manganese phosphide (001) in Pnma, orthorhombic (d$_{slab}$ = 5.8 Å) was studied in DFT (LDA), where its work function Φ equals 5.1 eV.
Within DFT-PBE, a neutral Va_Se center (site 1 of 2) in Hf2SSeTe2 in Cm (24-site supercell) is found to have a DOS near E$_{F}$ (about ±0.4 eV) of 0.352 states/eV per atom.
A neutral H interstitial in zinc-blende GaP in F-43m (32-atom cell, Ga-rich) was studied in AM05 (remark: doubtful: it includes the strain energy of another functional's geometry), where its defect formation energy equals 2.0 eV.
Fe incorporated on the W sublattice in S$_{4}$VW in P$\bar{6}$m2, hexagonal (1-in-4 replacement) was studied in PET-OMat-S (machine-learned potential) (remark: doubtful: it includes the strain energy of another functional's geometry), where its substitutional energy equals 2.3 eV.
AgBrClCu in P3m1, trigonal was studied in DFT-PBEsol (remark: without LO-TO splitting), where its maximum zone-center phonon frequency (no LO-TO splitting) equals 242 1/cm.
Within rev-vdW-DF2, the (10-10) surface of AlInO3 in P63/mmc (5.7 Å film) is found to have an ionisation energy of 6.2 eV.
Within DFT-PBEsol, a neutral B vacancy in AlBGa$_{2}$N$_{4}$ in Pm, monoclinic (32-atom supercell) (remark: doubtful) is found to have a theoretical widest DOS gap near the Fermi level E$_{F}$ of 2.148 eV and a theoretical ε(lowest unoccupied) − ε(highest occupied) of 0.126 eV.
Within DFT-PBE, AsIn$_{3}$P$_{2}$ (010) in Imm2, orthorhombic (d$_{slab}$ = 6.4 Å) is found to have an electron affinity χ of 4.5 eV.
Within PBE+D3(BJ), a free-standing 2D crystal of S$_{4}$SnV in P2/m, monoclinic (2 monolayers) (remark: doubtful: the cells may differ in a second way, such as a distortion that only some of them made, so their differences needn't come from the stated change) is found to have a nearest-neighbor distance averaged over all atoms of 2.391 Å, a thickness d from the bottommost to the topmost atom of 8.427 Å and a mean interlayer spacing ⟨d⟩ of 5.510 Å.
BiSSb$_{3}$Te$_{5}$ in Cm, monoclinic was studied in PBE+D3(BJ), where its unit-cell parameter a equals 7.340 Å, its lattice parameter b equals 4.238 Å and its lattice parameter c equals 19.70 Å.
Within DFT-PBEsol, Ag incorporated on the Cu sublattice in L11 CuPt (25% Ag doping) is found to have a unit-cell parameter a of 2.722 Å, a lattice parameter c of 13.13 Å, an average distance from the dopant site to its 12 nearest neighbors of 2.708 Å and a relative change in volume per atom of 4.285 %.
Within HSE06@PBE, the (11-20) surface of HfSiC2 in P3m1 (8.3 Å film) is found to have a theoretical smallest direct gap of 1.925 eV.
Within DFT (LDA), the (11-20) surface of InSc2N3 in P3m1 (6.9 Å film) is found to have an ionisation energy of 4.4 eV.
Neutral interstitial Ba in Ba$_{2}$O$_{6}$SnZr in P4/mmm, tetragonal (30-atom supercell) was studied in B3LYP, where its theoretical widest DOS gap near the Fermi level E$_{F}$ equals 2.727 eV and its theoretical ε(lowest unoccupied) − ε(highest occupied) equals 0.595 eV. Measurements on undoped BaZr0.5Sn0.5O3 (alloy, Pm-3m) find a band gap of 4.2 eV (UV-vis diffuse reflectance at room temperature).
Within DFT-PBEsol, Cd$_{3}$HgTe$_{4}$ in P$\bar{4}$3m, cubic is found to have a unit-cell parameter a of 6.498 Å.
Within PET-OMat-S (machine-learned potential), CCr$_{2}$NNb$_{2}$ in P4mm, tetragonal (remark: without LO-TO splitting) is found to have a maximum zone-center phonon frequency (no LO-TO splitting) of 602 1/cm.
B$_{2}$NP in R3m, rhombohedral was studied in PET-OMat-S (machine-learned potential), where its mean atomic volume equals 9 Å³/atom.
Within DFT (r2SCAN), Al$_{3}$CuNi (11$\bar{2}$0) in P$\bar{3}$m1, trigonal (d$_{slab}$ = 4.1 Å) is found to have a nearest-neighbor distance averaged over all atoms of 2.424 Å, a geometric slab thickness excluding atomic radii of 2.209 Å and a closest atom–atom distance of 2.394 Å.
Within DFT-PBE, Mg$_{2}$Sb$_{3}$ (11$\bar{2}$0) in P$\bar{3}$m1, trigonal (d$_{slab}$ = 4.8 Å) is found to have a DOS near E$_{F}$ (about ±0.2 eV) of 0.644 states/eV per atom.
nickel oxide (101) in P4$_{2}$/mmc, tetragonal (d$_{slab}$ = 9.7 Å) was studied in PBEsol+U, where its electron affinity χ equals 4.9 eV. Measurements on NiO (Fm-3m) find an electron affinity of 1.8 eV.
Within DFT-PBEsol, a neutral H interstitial defect in Be$_{4}$GaRe in F$\bar{4}$3m, cubic (24-atom cell, μ$_{i}$ = μ$_{i}$(pure element)) is found to have a defect formation energy of 0.4 eV.
CdPbTe$_{2}$ in R$\bar{3}$m, rhombohedral was studied in r2SCAN+rVV10, where its lowest zone-center optical phonon frequency (negative if imaginary) equals 48.68 1/cm.
Within r2SCAN+rVV10, a sheet of HfSSe in P3m1 (3 layers) is found to have a theoretical smallest direct gap of 1.864 eV.
A neutral Hf vacancy (site 2 of 2) in C$_{4}$Hf$_{3}$Nb in R$\bar{3}$m, rhombohedral (32-atom cell, μ$_{i}$ = μ$_{i}$(pure element)) was studied in r2SCAN+rVV10, where its defect formation energy equals 9.5 eV.
Within DFT-PBE, Mg substituting for In in InAlSb2 in R3m (1 in 7) is found to have a unit-cell parameter a of 4.521 Å, a lattice parameter c of 22.35 Å, an average distance from the dopant site to its 4 nearest neighbors of 2.786 Å and a relative change in volume per atom of -0.562 %.
Bi$_{2}$Pd in I4/mmm, tetragonal was studied in DFT-PBE, where its unit-cell parameter a equals 3.417 Å, its lattice parameter c equals 13.10 Å, its density ρ equals 11.39 g/cc, its nearest-neighbor distance averaged over all atoms equals 2.999 Å and its closest atom–atom distance equals 2.999 Å. When Bi2Pd (I4/mmm) is measured, a = 3.362, c = 12.983 Å (β) and the density is 11.87 g/cm³ (β, X-ray density).
Within PBEsol+U, hafnium titanate (010) in P2$_{1}$/m, monoclinic (d$_{slab}$ = 7.7 Å) (remark: doubtful: it includes the strain energy of another functional's geometry) is found to have a surface energy of 0.6 J m⁻².
A neutral B vacancy in B$_{2}$MgO$_{6}$Ti in R$\bar{3}$, rhombohedral (40-atom supercell) was studied in SCAN, where its theoretical widest DOS gap near the Fermi level E$_{F}$ equals 2.366 eV and its theoretical ε(lowest unoccupied) − ε(highest occupied) equals 0.252 eV.
Within PW91, Al$_{2}$NP (11$\bar{2}$0) in P3m1, trigonal (d$_{slab}$ = 12.2 Å) is found to have a theoretical smallest direct gap of 0.770 eV.
alpha-cesium chloride (110) in Pm$\bar{3}$m, cubic (d$_{slab}$ = 5.6 Å) was studied in PET-OMAD-S (machine-learned potential), where its surface energy equals 0.2 J m⁻².
CrN$_{4}$Ti$_{3}$ in P4/mmm, tetragonal was studied in DFT-PBEsol, where its DOS near E$_{F}$ (about ±0.4 eV) equals 0.448 states/eV per atom, its spin polarization near the Fermi level equals 9.37 % and its highest spin magnetic moment among all atomic sites equals 1.903 μ_B.
The (110) surface of CoAgCu2 in P4/mmm (3.8 Å film) was studied in PET-OMat-S (machine-learned potential), where its surface energy equals 1.4 J m⁻².